Computed values

According to vdW-DF3-opt1, Cd3Zn2STe4 (Cm) has a computed VBM–CBM gap of 0.56 eV.

According to PET-MAD-S 1.6 (machine-learned potential), Ti2MoGa2 (C2/m) has an arithmetic mean of the Voigt and Reuss shear moduli of 61.89 GPa, an E_Hill of 159.8 GPa, a νH of 0.291, a longitudinal wave speed cL in a polycrystal of 5.444 km s⁻¹, an isotropic aggregate VS of 2.956 km s⁻¹ and an elastic-constant Debye temperature TD of 393.6 K.

At the HSE06 level, MoRh6Si (P4/mmm) shows a volume per atom of 13.4 Å3/atom.

At the PET-OMat-S (machine-learned potential) level, ZnYPd2 (P4/mmm) shows a ΔHf of -0.70 eV per atom.

According to LDA, ScGe2 (Cmcm) (+3.6% uniaxial strain along [001], other dimensions held) has an average DOS within approximately ±0.2 eV of the Fermi level of 0.377 states/eV per atom, an energy difference ΔE with respect to the unstrained lattice of 13.28 meV atom⁻¹ and a uniaxial stress σ (positive in tension) of 6.590 GPa.

At the HSE06 level, SnSi3 (P-4m2) shows a volume per atom of 23.3 Å3/atom.

According to GGA-PBEsol, Cu2P (Fm-3m) has a volume per atom of 13.2 Å3/atom.

At the PBEsol+DMFT level, NaVOBr3Cl (P1) shows a largest long-lived d-shell local moment in the paramagnetic state of 0.036 μ_B and a maximum equal-time d-shell moment of 1.566 μ_B.

At the HSE06+D3(BJ) level, LuBrI2 (P2_1/m) shows a volume per atom of 34.3 Å3/atom.

According to optPBE-vdW, Ge2BiSbSe6 (R3) has a mixing enthalpy with respect to R-3 GeBiSe3 and R-3 GeSbSe3 of 0.073 meV atom⁻¹.

According to CHGNet 0.3.0 (machine-learned potential), ZnPd2Cu (Fm-3m) (under biaxial strain of +1.6% in the (110) plane, other dimensions fixed) has a lowest zone-center optical phonon frequency (negative if imaginary) of 93.85 1/cm.

At the r2SCAN+D3(BJ)-ATM level, Mg2ZnCdPt2O8 (Imm2) (remark: doubtful: it includes the strain energy of another functional's geometry) shows a ΔHf of -1.59 eV per atom.

As measured, Sn2S3 (Pnma) has a volume of 23.34 Å³/atom (diffraction). At the rVV10 level, Sn2S3 (C2/m) shows a volume per atom of 24.0 Å3/atom.

According to GGA-PBEsol, V4Cr (R-3m) has an elastic stiffness constant C33 of 272.3 GPa, an elastic stiffness constant C44 of 74.41 GPa, a νH of 0.412, a longitudinal wave speed cL in a polycrystal of 6.249 km s⁻¹, an isotropic aggregate VS of 2.418 km s⁻¹ and an elastic-constant Debye temperature TD of 351.5 K.

According to rMS-RPBEl, Hf2MnRu (Fm-3m) has an average DOS within approximately ±0.2 eV of the Fermi level of 0.817 states/eV per atom, a ⟨vF⟩ of 4.066 10⁵ m/s, a spin polarization near the Fermi level of -17.70 % and a highest spin moment of any atom of 0.129 μ_B.

At the r²SCAN level, SrAg3AlGa (P6_3/mmc) shows a ΔHf of -0.23 eV per atom.

According to GGA-PBEsol, IrPt2Pd (P4/mmm) has an average DOS within approximately ±0.2 eV of the Fermi level of 1.701 states/eV per atom, a ⟨vF⟩ of 2.992 10⁵ m/s, an arithmetic mean of the Voigt and Reuss shear moduli of 94.23 GPa, an E_Hill of 254.3 GPa, an elastic stiffness constant C11 of 397.5 GPa and an elastic stiffness constant C12 of 217.7 GPa.

According to LDA, RhPt2Sn2 (P-3m1) has an average DOS within approximately ±0.2 eV of the Fermi level of 0.574 states/eV per atom.

According to GGA-PBEsol, HfRuAl2 (F-43m) (remark: doubtful: the gap is so narrow that the bands may be crossed or inverted) has a computed Eg (direct) of 0.042 eV.

At the LDA level, B4CO4 (I-4) shows a ΔHf of -2.05 eV per atom.

At the HSE06 level, VNi5 (P-1) shows an average DOS within approximately ±0.4 eV of the Fermi level of 0.604 states/eV per atom.

At the GGA-PBEsol level, RbKPdBr4 (Pmmm) ([001], [100] shear strain component = +3.38%) shows an energy difference ΔE with respect to the unstrained lattice of 0.806 meV atom⁻¹ and a τ of 0.220 GPa.

According to r2SCAN+SOC, GaBAsSb (Pmm2) has an average DOS within approximately ±0.2 eV of the Fermi level of 0.028 states/eV per atom.

At the HSE06 level, LiNbSe3 (R3c) shows a volume per atom of 22.2 Å3/atom.

According to LDA, AlScN2 (C2/m) (+3% biaxial strain in the (100) plane, other dimensions held) has a computed VBM–CBM gap of 0.72 eV.

According to LDA, Fr2K2OCl2 (I4/mmm) (remark: doubtful) has a mean electronic dielectric constant ε∞ of 3.150 and an isotropically averaged refractive index n(λ → ∞) of 1.775.

In experiments on MgSe (zinc blende, F-43m), the band gap is 4.05 eV (300 K). According to GW (G0W0 from LDA), rock salt MgSe (Fm-3m) has a computed Eg (direct) of 3.548 eV.

At the HSE06 level, In4SiGeS2Te4 (Amm2) shows an average DOS within approximately ±0.4 eV of the Fermi level of 0.328 states/eV per atom.

According to HSE06, Cs2Sn2Cl5I (Amm2) has a computed VBM–CBM gap of 1.94 eV.

At the HSE06 level, In5PAs4 (R3m) shows a computed VBM–CBM gap of 0.52 eV.

At the PET-MAD-S 1.6 (machine-learned potential) level, MgLaCuP2 (P3m1) shows a ΔHf of -1.06 eV per atom.

At the SOGGA level, SrLa2S2H4 (I4/mmm) (with the lattice vectors of SrAc2S2H4) shows a computed Eg (direct) of 1.567 eV.